Computed values

Compound & Symmetry & Case & expt. & Method & Remark & Result \\
\hline
Br3CaCs & P63/mmc, no. 194 & - & - & PBE & - & mean electronic relative permittivity 2.809; long-wavelength refractive index (mean over directions) 1.676; birefringence (extraordinary less ordinary index) 0.027 \\
cubic BP & - & - & electronic permittivity 8.6 (zincblende), refractive index 3 (at 632.8 nm, 298 K, Brewster angle) & LDA & - & mean electronic relative permittivity 9.159; long-wavelength refractive index (mean over directions) 3.026; birefringence (extraordinary less ordinary index) 0.000 \\
rorisite (CaClF) & P4/nmm, no. 129 & biaxially strained by +3.6% in the (100) plane & unstrained CaClF (P4/nmm): refractive index 1.635 (at 589 nm, along c) & LDA & - & mean electronic relative permittivity 3.042; long-wavelength refractive index (mean over directions) 1.744 \\
cubic SeZn & - & - & electronic permittivity 5.8, refractive index 2.4462 (polycrystal, at 2000 nm, 293 K) & PBEsol & doubtful & mean electronic relative permittivity 7.529; long-wavelength refractive index (mean over directions) 2.744 \\
ordered Zr0.75Ti0.25S2 & P-43m, no. 215 & - & - & PBEsol & doubtful & mean electronic relative permittivity 17.80 \\
BaSe & Fm-3m, no. 225 & constrained to the BaTe lattice & unstrained BaSe (B1, Fm-3m): refractive index 2.268 (at 589 nm); unstrained BaSe (rock-salt, Fm-3m): electronic permittivity 4.97 & r²SCAN & - & mean electronic relative permittivity 4.437; long-wavelength refractive index (mean over directions) 2.106; birefringence (extraordinary less ordinary index) 0.000 \\
O2Si & I41/amd, no. 141 & - & O2Si (amorphous): electronic permittivity 2.15 (high-frequency dielectric constant); O2Si (quartz): refractive index 1.544 (at 589 nm, uniaxial crystal); O2Si (quartz, P3121): size of the birefringence 0.009 (approximate value) & PBE+D3 & - & mean electronic relative permittivity 3.264; long-wavelength refractive index (mean over directions) 1.807; birefringence (extraordinary less ordinary index) 0.019 \\
diamond-cubic Si & Fd-3m & at 1.5 GPa & Si (Fd-3m) at ambient pressure: refractive index 3.5 (typical value); Si (cubic, Fd-3m) at ambient pressure: electronic permittivity 11.7 & LDA & - & mean electronic relative permittivity 13.22; long-wavelength refractive index (mean over directions) 3.636; birefringence (extraordinary less ordinary index) 0.000 \\
LiCl & Fm-3m & on the lattice of LiBr & unstrained LiCl (Fm-3m): electronic permittivity 2.78; unstrained LiCl (NaCl type, Fm-3m): refractive index 1.662 (at 589 nm, 291 K) & PBEsol & - & mean electronic relative permittivity 2.819; long-wavelength refractive index (mean over directions) 1.679; birefringence (extraordinary less ordinary index) 0.000 \\
marcasite-type OsP2 & - & under uniaxial strain of +1.6% in the [010] direction & - & PBE & doubtful & mean electronic relative permittivity 18.21; long-wavelength refractive index (mean over directions) 4.268 \\
FeSbV & F-43m, no. 216 & - & - & PBEsol & doubtful & mean electronic relative permittivity 30.89; long-wavelength refractive index (mean over directions) 5.558 \\
CdMg2O4Zn & Pm, no. 6 & biaxially strained by +1% in the (001) plane & - & PBEsol & doubtful & mean electronic relative permittivity 4.205; long-wavelength refractive index (mean over directions) 2.051 \\
rock-salt SrTe & Fm-3m & - & refractive index 2.408 (at 589 nm) & PBE & - & mean electronic relative permittivity 5.939; long-wavelength refractive index (mean over directions) 2.437; birefringence (extraordinary less ordinary index) 0.000 \\
Ag2AsBiK4 & Amm2, no. 38 & biaxially strained by -1.5% in the (001) plane & - & PBEsol & doubtful & mean electronic relative permittivity 7.971; long-wavelength refractive index (mean over directions) 2.823 \\
PbSiC2 & P-4m2 & - & - & PBE & doubtful & mean electronic relative permittivity 11.64 \\
BaF4Sn & P4/nmm, no. 129 & - & - & r²SCAN & - & mean electronic relative permittivity 3.011; long-wavelength refractive index (mean over directions) 1.735; birefringence (extraordinary less ordinary index) -0.102 \\
AlSb & F-43m, no. 216 & under uniaxial strain of -2% in the [111] direction & unstrained AlSb (F-43m): electronic permittivity 10.24 (300 K) & PBE & doubtful & mean electronic relative permittivity 12.05 \\
AlAs4GaIn2 & Cm, no. 8 & - & - & r²SCAN & doubtful & mean electronic relative permittivity 11.10; long-wavelength refractive index (mean over directions) 3.331 \\
GaMgN4ScSn & Pm, no. 6 & biaxially strained by +2.4% in the (100) plane & - & PBEsol & doubtful & mean electronic relative permittivity 6.577 \\
ordered Mg0.25Zn0.75O & Pmm2, no. 25 & biaxially strained by -3% in the (001) plane & - & PBEsol & doubtful & mean electronic relative permittivity 4.477; long-wavelength refractive index (mean over directions) 2.116 \\
zinc-blende CSi & - & +1% (001) biaxial strain, out-of-plane dimension fixed & unstrained CSi (F-43m): electronic permittivity 6.52; unstrained CSi (cubic, F-43m): refractive index 2.65 (at 589 nm); unstrained CSi (hexagonal (synthetic moissanite), P63mc): size of the birefringence 0.043 (single crystal, at 589 nm) & PBE & - & mean electronic relative permittivity 7.063; long-wavelength refractive index (mean over directions) 2.658; birefringence (extraordinary less ordinary index) -0.009 \\
Li4PbSe2I2 & P4/mmm & +3.6% uniaxial strain along [100] & - & PBE & doubtful & mean electronic relative permittivity 5.637; long-wavelength refractive index (mean over directions) 2.374 \\
rutile (O2Ti) & - & biaxially strained by +0.5% in the (001) plane & unstrained O2Ti (rutile, P42/mnm): electronic permittivity 7.37 (weighted mean over directions), refractive index 2.75 (at 589 nm), size of the birefringence 0.287 (at 589 nm) & PBEsol & - & mean electronic relative permittivity 7.854; long-wavelength refractive index (mean over directions) 2.803; birefringence (extraordinary less ordinary index) 0.270 \\
O5SnW & Pm, no. 6 & - & - & PBEsol & doubtful & mean electronic relative permittivity 5.838 \\